DFT (PBEsol) gives monoclinic Pt₆CoFe₂Hf₃ [No. 12] (remark: doubtful: it relaxed to a cell whose proportions differ from the given one's by over 8%) a magnetic moment of 0.4 μB per atom.
MVS gives eta-Sn₄Au [No. 68] (+1.6% uniaxial strain along [100], other dimensions held) a density of states within about 0.2 eV of the Fermi level of 0.380 states/eV per atom.
HSE12s predicts that CaBeZnTe3 [P3m1] has an electron effective mass of 0.18 electron masses.
HSE06 hybrid DFT gives Rb2CsRhF6 [Fm-3m] a density of 4.089 g/cm³, a mean distance to the nearest neighbour of 2.330 Å, a lattice constant a of 9.457 Å and a mean distance from the Cs site to its 6 nearest neighbours of 2.755 Å.
HISS predicts that tetragonal SnLaZn [No. 139] (on the lattice of MgLaSn) has a calculated band gap of 0.0 eV.
rVV10 predicts that Pt3Se4Te2 [P3m1] (at 2 GPa) has a volume of 22 Å³ per atom.
HSE06 hybrid DFT predicts that CsLi2Sb [Amm2] has a calculated smallest direct gap of 1.247 eV.
Measurements on KNi2Se2 (I4/mmm) at ambient pressure find a volume of 20.49 Å³/atom (300 K, diffraction). DFT (PBEsol) gives KNi2Se2 [I4/mmm] (at 8 GPa) a volume of 17 Å³ per atom.